Calculated properties

| Crystal | Symmetry | Case | measured | Functional | Remark | Result |
|---|---|---|---|---|---|---|
| N5Nb2Ti2Zr | R3m, no. 160 | +4.5% shear strain between [0001] and [1-100] | - | GGA-PBE | - | density of states N(E) averaged over approximately EF ± 0.2 eV 0.406 states/eV per atom; strain energy per atom 13.48 meV atom⁻¹; shear stress σs 9.113 GPa |
| N3TaW2 | R32, no. 155 | +1% biaxial strain in the (0001) plane | - | GGA-PBE | - | density of states N(E) averaged over approximately EF ± 0.2 eV 0.479 states/eV per atom; strain energy per atom 4.354 meV atom⁻¹; mean in-plane normal stress in the tension-positive convention 6.426 GPa |
| H4InLi4 | I4/m, no. 87 | - | - | GGA-PBEsol | - | density of states N(E) averaged over approximately EF ± 0.2 eV 0.103 states/eV per atom |
| LiTi3S6 | P-3m1 | - | - | GFN1-xTB (tight binding) | doubtful: it relaxed to a cell whose proportions differ from the given one's by over 8% | density of states N(E) averaged over approximately EF ± 0.2 eV 1.155 states/eV per atom; G_VRH 18.54 GPa; polycrystalline Young's modulus (Hill) 49.26 GPa; elastic constant C11 111.6 GPa; elastic constant C12 18.23 GPa; elastic constant C13 22.58 GPa |
| WC-type MoN | P-6m2 | - | - | LDA | - | density of states N(E) averaged over approximately EF ± 0.2 eV 0.520 states/eV per atom; average Fermi velocity 6.506 10⁵ m/s |
| B2 PtTi | - | at 6 GPa | - | PW91+SOC | - | density of states N(E) averaged over approximately EF ± 0.2 eV 1.418 states/eV per atom; average Fermi velocity 3.624 10⁵ m/s |
| C2PbSi2Sn | P3m1, no. 156 | +0.75% biaxial strain in the (0001) plane | - | rev-vdW-DF2 | - | density of states N(E) averaged over approximately EF ± 0.2 eV 0.297 states/eV per atom; strain energy per atom 1.959 meV atom⁻¹; mean in-plane normal stress in the tension-positive convention 2.458 GPa |
| A15 CoV3 | - | - | - | GGA-PBE | doubtful | density of states N(E) averaged over approximately EF ± 0.2 eV 0.790 states/eV per atom |
| BCo6HfZr | P4mm, no. 99 | -3.6% biaxial strain in the (100) plane | - | WC | - | density of states N(E) averaged over approximately EF ± 0.2 eV 0.780 states/eV per atom; electron spin polarization in an energy window around EF -47.53 %; maximum local spin moment 0.764 μ_B |
| InSi | Pm-3m, no. 221 | - | - | LDA | - | density of states N(E) averaged over approximately EF ± 0.2 eV 0.509 states/eV per atom; average Fermi velocity 13.16 10⁵ m/s |
| GeSiAs2Cl2 | Pmm2 | - | - | LDA | doubtful | density of states N(E) averaged over approximately EF ± 0.2 eV 0.443 states/eV per atom |
| B6La | Pm-3m, no. 221 | - | Young's modulus = 400 GPa, C11 = 474 GPa (single crystal, 200 K, ultrasonic), C12 = 18.2 GPa (single crystal, 300 K, sound velocity), C44 = 84 GPa (single crystal, 200 K, ultrasonic) | LDA | - | density of states N(E) averaged over approximately EF ± 0.2 eV 0.117 states/eV per atom; G_VRH 138.7 GPa; polycrystalline Young's modulus (Hill) 332.9 GPa; elastic constant C11 500.2 GPa; elastic constant C12 27.79 GPa; elastic constant C44 95.61 GPa |
| SSbTe2Y2 | P-3m1, no. 164 | - | - | GGA-PBE | - | density of states N(E) averaged over approximately EF ± 0.2 eV 0.539 states/eV per atom |
| MnCoSn2O6 | R3 | -1.5% biaxial strain in the (0001) plane | - | GGA-PBE | not the ground state; doubtful | density of states N(E) averaged over approximately EF ± 0.2 eV 0.180 states/eV per atom; electron spin polarization in an energy window around EF 28.69 % |
| MnPtSb | F-43m | - | ordered moment = 4.02 μB (for Mn, the spin part alone, by x-ray magnetic circular dichroism) | AM05 | - | density of states N(E) averaged over approximately EF ± 0.2 eV 0.266 states/eV per atom; average Fermi velocity 7.813 10⁵ m/s; electron spin polarization in an energy window around EF 83.77 %; maximum local spin moment 3.768 μ_B |
| AlAs2Ga3N2 | P3m1, no. 156 | at 2.5 GPa | - | GGA-PBE | - | density of states N(E) averaged over approximately EF ± 0.2 eV 0.142 states/eV per atom |
| AuCu2Sn | Fm-3m, no. 225 | - | - | optB86b-vdW | - | density of states N(E) averaged over approximately EF ± 0.2 eV 0.263 states/eV per atom; average Fermi velocity 10.97 10⁵ m/s |
| PtS4Ta | P2/m, no. 10 | - | - | PBE+D3(BJ) | - | density of states N(E) averaged over approximately EF ± 0.2 eV 0.574 states/eV per atom |
| Cr2O6PbSi | P4mm, no. 99 | - | - | r²SCAN | - | density of states N(E) averaged over approximately EF ± 0.2 eV 0.323 states/eV per atom; electron spin polarization in an energy window around EF 100 %; maximum local spin moment 2.390 μ_B |
| Sn2GeSi2 | R3m | - | - | LDA | - | density of states N(E) averaged over approximately EF ± 0.2 eV 0.023 states/eV per atom |
| Cr2Li3Zn3 | P4mm, no. 99 | - | - | LDA | - | density of states N(E) averaged over approximately EF ± 0.2 eV 0.543 states/eV per atom; electron spin polarization in an energy window around EF -18.05 %; maximum local spin moment 3.784 μ_B |
| LiMgSb | P4/nmm | - | - | PBE+D3(BJ) | - | density of states N(E) averaged over approximately EF ± 0.2 eV 0.175 states/eV per atom |
| Co5NbRuTa | Pmm2, no. 25 | - | - | WC | - | density of states N(E) averaged over approximately EF ± 0.2 eV 1.007 states/eV per atom |
| Ru2TaV | P4/mmm, no. 123 | -2.25% biaxial strain in the (001) plane | - | LDA | - | density of states N(E) averaged over approximately EF ± 0.2 eV 0.855 states/eV per atom; average Fermi velocity 3.996 10⁵ m/s |